{"compound": "tetragonal ZrIr2Co intermetallic", "space_group": "No. 123", "system": "biaxial ε∥ = -1.2%, (100) plane", "method": "mBEEF", "density of states within about 0.2 eV of the Fermi energy [states/eV per atom]": 0.725, "Fermi velocity averaged over the Fermi surface [10⁵ m/s]": 4.453, "ΔE vs. the undeformed cell [meV/atom]": 6.446, "mean in-plane stress σ∥ (positive = tensile) [GPa]": -5.909}
{"compound": "Rb3KCu2As2", "space_group": "Pm", "method": "BEEF-vdW", "CBM effective mass [m₀]": 0.26}
{"compound": "PdNb2Se6", "system": "sheet", "method": "r2SCAN", "average distance from each atom to its closest neighbor [angstrom]": 2.531, "z_max − z_min of the atomic positions [angstrom]": 3.877, "unit-cell edge length a [angstrom]": 3.402, "cell length b [angstrom]": 19.03, "avg. NN distance at the Se site (3 neighbors) [angstrom]": 2.601}
{"compound": "rhombohedral TiNBr (titanium nitride bromide)", "space_group": "No. 166", "system": "biaxial ε∥ = +1.5%, (0001) plane", "method": "evGW0@r2SCAN", "calculated bandgap energy [eV]": 1.94}
{"compound": "trigonal cesium lithium zirconium fluoride CsLiZrF6", "space_group": "No. 149", "system": "biaxially strained by +3% in the (0001) plane, cell otherwise fixed", "method": "G0W0+BSE", "binding energy of the first direct exciton [eV]": 3.846, "photon energy of the first optically allowed exciton resonance [eV]": 7.779, "index of refraction n at a wavelength of 589 nm accounting for electron-hole attraction": 1.440}
{"compound": "hexagonal Hf2CuCo3 intermetallic", "space_group": "No. 194", "method": "PBEsol", "density of states within about 0.4 eV of the Fermi energy [states/eV per atom]": 1.186, "spin polarisation of the electronic states near the Fermi level [%]": -16.45, "maximum local spin moment [μB]": 0.241}
{"compound": "Ga8TeSe4S3", "space_group": "P3m1", "system": "at 1 GPa", "method": "rev-vdW-DF2", "calculated minimum vertical band gap [eV]": 0.146}
{"compound": "monoclinic strontium nickel phosphide SrNiP6", "space_group": "No. 12", "method": "r2SCAN", "calculated minimum vertical band gap [eV]": 0.452}
{"compound": "tetragonal titanium rhodium nickel boride Ti2Rh4Ni2B", "space_group": "No. 139", "system": "+2% [110] uniaxial strain, lateral dimensions fixed", "method": "HSE06", "calculated bandgap energy [eV]": 0.00}
{"compound": "HfSn2", "space_group": "Cmcm", "system": "+4.5% shear strain between [001] and [010]", "method": "LDA", "reflectivity at 589 nm [%]": 57.73, "index of refraction at 589 nm": 4.061, "k at 589 nm": 3.580, "index of refraction at 193 nm": 0.752, "k at 193 nm": 2.744}
{"compound": "rock-salt scandium(III) nitride", "method": "LDA", "mean atomic volume [Å³/atom]": 10.8, "lab value": "volume = 10.94 Å³/atom (diffraction)"}
{"compound": "Cd3HgSeS3", "space_group": "Amm2", "method": "PBEsol", "mean atomic volume [Å³/atom]": 25.8}
{"compound": "tetragonal Sc2RuNi intermetallic", "space_group": "No. 123", "method": "revTPSS", "density of states within about 0.2 eV of the Fermi energy [states/eV per atom]": 0.358, "Fermi velocity averaged over the Fermi surface [10⁵ m/s]": 4.356}
{"compound": "tetragonal FeRu4In5 intermetallic", "space_group": "No. 123", "method": "PBEsol", "mass per unit volume [g/cc]": 10.69, "average distance from each atom to its closest neighbor [angstrom]": 2.743, "unit-cell edge length a [angstrom]": 3.199, "c [angstrom]": 15.70, "avg. NN distance at the Ru site (8 neighbors) [angstrom]": 2.759}
{"compound": "monoclinic SnTiS2Se2", "space_group": "No. 12", "method": "rVV10", "wavenumber of the lowest-lying optical phonon at the Brillouin zone centre (negative if imaginary) [1/cm]": -41.25}
{"compound": "hexagonal Hf5Ga3 intermetallic", "space_group": "No. 193", "system": "biaxial ε∥ = +0.8%, (0001) plane", "method": "PBEsol", "mean atomic volume [Å³/atom]": 19.4, "lab value": "unstrained Hf5Ga3 (P63/mcm): volume = 19.48 Å³/atom (diffraction)"}
{"compound": "monoclinic CuInO2 (copper indium oxide)", "space_group": "No. 5", "system": "in the unit cell of CuGaO2", "method": "r2SCAN", "density of states within about 0.2 eV of the Fermi energy [states/eV per atom]": 0.154}
{"compound": "tetragonal AlAg2BSe4", "space_group": "No. 82", "method": "r2SCAN", "calculated bandgap energy [eV]": 1.79}
{"compound": "tetragonal CuInSn intermetallic", "space_group": "No. 99", "system": "4 GPa", "method": "PBEsol", "density of states within about 0.2 eV of the Fermi energy [states/eV per atom]": 0.396}
{"compound": "rhombohedral VS2 (vanadium(IV) sulfide)", "space_group": "No. 160", "system": "0.5 GPa", "method": "LDA", "magnetic moment [μB/atom]": 0.18}
{"compound": "tetragonal yttrium tantalum germanide YTaGe", "space_group": "No. 129", "method": "GAM", "remark": "doubtful: the average over energy may be far from the value at the Fermi level itself, and can even change the other way", "density of states within about 0.2 eV of the Fermi energy [states/eV per atom]": 0.961}
{"compound": "cubic lithium molybdenum sulfide Li2MoS4", "space_group": "No. 227", "method": "GW (G0W0@HSE06)", "calculated minimum vertical band gap [eV]": 2.124}
{"compound": "orthorhombic TaMoAuAl5 intermetallic", "space_group": "No. 25", "system": "biaxial ε∥ = +1%, (100) plane", "method": "PBEsol", "mean atomic volume [Å³/atom]": 15.6}
{"compound": "WS2 (tungsten(IV) sulfide)", "system": "2D sheet, -1% in-plane biaxial strain", "method": "PBEsol", "E_vac − E_CBM [eV]": 3.74}
{"compound": "monoclinic gallium titanium oxide Ga4TiO8", "space_group": "No. 12", "system": "shear strain of +1.5% between the [001] and [010] directions", "method": "WC", "calculated bandgap energy [eV]": 2.44}
{"compound": "orthorhombic zirconium nickel germanide ZrNiGe", "space_group": "No. 62", "system": "+3% [100] uniaxial strain", "method": "PBEsol", "mean atomic volume [Å³/atom]": 15.5}
{"compound": "tetragonal Ir2LaGeSi", "space_group": "No. 107", "method": "rMS-RPBEl", "calculated bandgap energy [eV]": 0.00}
{"compound": "Ga2Al4P5As", "space_group": "P3m1", "method": "PET-OMAD-S (machine-learned potential)", "GH [GPa]": 42.63, "E_Hill [GPa]": 108.3, "elastic constant C11 [GPa]": 143.9, "elastic constant C12 [GPa]": 50.53, "elastic constant C13 [GPa]": 41.41, "elastic constant C33 [GPa]": 153.6}
{"compound": "trigonal hafnium tantalum tin selenide HfTaSnSe6", "space_group": "No. 156", "method": "r2SCAN+D3(BJ)", "ΔEf [eV atom⁻¹]": -0.94}
{"compound": "hexagonal Mn (elemental manganese)", "space_group": "No. 194", "method": "PBEsol", "unit-cell edge length a [angstrom]": 2.454, "c [angstrom]": 7.912, "mass per unit volume [g/cc]": 8.844, "average distance from each atom to its closest neighbor [angstrom]": 2.433, "lab value": "Mn (cubic (complex), I-43m): density = 7.44 g/cm³ (295 K)"}
{"compound": "cubic RhNi7 intermetallic", "space_group": "No. 225", "system": "biaxial ε∥ = -2.4%, (001) plane", "method": "HSE06", "density of states within about 0.2 eV of the Fermi energy [states/eV per atom]": 0.340, "spin polarisation of the electronic states near the Fermi level [%]": -29.57, "maximum local spin moment [μB]": 1.174}
{"compound": "tetragonal Ni2Pt2GeSi", "space_group": "No. 99", "method": "HSE06", "ΔEf [eV atom⁻¹]": -0.64}